We ran PBEsol on an A-type Lu2O3(0001) slab (17.2 Å film) and found that its electron affinity (EA) is 2.84 eV. As measured, Lu2O3 (Ia-3) has an electron affinity of 2 eV.
We ran LDA on a FeSiO3(001) slab [C2/c, No. 15] (5.0 Å film) and found that its electron affinity (EA) is 5.20 eV.
When a two-dimensional structure of Sn3S5Se is calculated with PBE (remark: doubtful), the ionisation energy is 6.70 eV.
When ZnGeN2 [R3m] is calculated with PBEsol (remark: without LO-TO splitting), the highest optical phonon frequency at Γ is 770 1/cm. Measurements on ZnGeN2 (Pna21) find a highest zone-centre phonon of 785.9 cm⁻¹ (single crystal, polarized micro-Raman).